First-principles data

* Cr$_5$B$_3$ [I4/mcm, tetragonal], P = 12 GPa: DFT-HSE06 calculated electronic band gap 0.00 eV [experimental value: Cr5B3 (I4/mcm) at ambient pressure: band gap 0 eV (metallic, no gap)]
* NaAgBaCoV$_2$O$_8$ [P3m1, trigonal]: revTPSS (remark: doubtful: it includes the strain energy of another functional's geometry) E$_f$ -1.94 eV atom⁻¹
* Ni$_5$CuAl$_4$ [P4/mmm, tetragonal]: DFT-PBEsol cell volume per atom 11.5 Å³ per atom
* MnCu$_{14}$Ge [P4/mmm, tetragonal]: DFT (LDA) magnetization M 0.25 μ_B/atom
* Hf$_2$Ti$_2$Si$_3$ [C2/m, monoclinic]: MACE-MPA-0 (machine-learned potential) bulk modulus B 141 GPa
* Co$_3$PdNi$_4$ [C2/m, monoclinic]: DFT-PBEsol magnetization M 0.99 μ_B/atom
* In$_3$AlNAs$_3$ [P3m1, trigonal], +1.2% equibiaxial strain in (0001): PET-OMat-S (machine-learned potential) cell volume per atom 24.9 Å³ per atom
* C$_6$H$_9$BF$_3$NO [P2$_1$/c, monoclinic]: HSE06+D3(BJ) calculated direct gap E$_g$,dir 5.040 eV
* Na$_2$Bi$_2$O$_2$SSe [Cmm2, orthorhombic], ordered Cmm2 structure: SevenNet-0 (machine-learned potential) frequency of the highest optical mode at Γ in the computed cell 444.8 1/cm, energy relative to the P4mm ordering 1.362 meV/atom
* CuAgC$_4$N$_6$ [Amm2, orthorhombic], +1% equibiaxial strain in (001): DFT-HSE06 calculated electronic band gap 3.70 eV
* WNb$_2$Pt [Amm2, orthorhombic]: DFT-PBEsol cell volume per atom 16.3 Å³ per atom
* SrMgNiPdSi$_2$ [P2/m, monoclinic]: PET-OMat-S (machine-learned potential) E$_f$ -0.58 eV atom⁻¹
* Al$_4$S$_4$BrClI$_2$ [P1, triclinic]: rev-vdW-DF2 hole conductivity effective mass (directional harmonic mean) 0.719 m_e
* PuPt$_2$Si$_2$ [P4/nmm, tetragonal], +1.5% equibiaxial strain in (001): DFT (LDA) (remark: not the ground state) magnetization M 1.04 μ_B/atom
* Co$_2$Rh$_3$NiAl$_6$ [Pm, monoclinic]: DFT-PBEsol E$_f$ -0.84 eV atom⁻¹
* Ta3Mn2Ag [P4/mmm]: DFT-r2SCAN lowest q = 0 optical phonon frequency ν$_{opt}$ (minus sign if imaginary) 70.45 1/cm
* ZrNb$_3$C$_2$P$_2$ [P3m1, trigonal]: DFT-PBEsol density of electronic states g(E) within roughly 0.2 eV on either side of the Fermi level 0.247 states/eV per atom
* SnHfReS6 [P3m1]: PBEsol+SOC calculated electronic band gap 0.00 eV
* RuPt$_3$GeSi$_3$ [R3, rhombohedral]: DFT-PBEsol calculated electronic band gap 0.00 eV
* RbNa$_2$MnO$_4$ [I$\bar{4}$, tetragonal]: rMS-RPBEl (remark: doubtful) m$_e$* 3.04 m_e
* VCoSi [Pnma, orthorhombic], +1% equibiaxial strain in (010): DFT-r2SCAN cell volume per atom 11.9 Å³ per atom [experimental value: unstrained VCoSi (Pnma): volume 12.23 Å³/atom (293 K, diffraction)]
* BaSrAgBi [F$\bar{4}$3m, cubic]: DFT-HSE06 (remark: doubtful) calculated direct gap E$_g$,dir 0.752 eV
* Fe$_4$Pt$_3$Pd$_2$ [C2/m, monoclinic]: PBEsol+DMFT largest long-lived d-shell local moment in the paramagnetic state 2.683 μ_B, max. instantaneous d moment 2.872 μ_B
* Ag$_5$PdAl [P1, triclinic], P = 4 GPa: optPBE-vdW density of electronic states g(E) within roughly 0.2 eV on either side of the Fermi level 0.305 states/eV per atom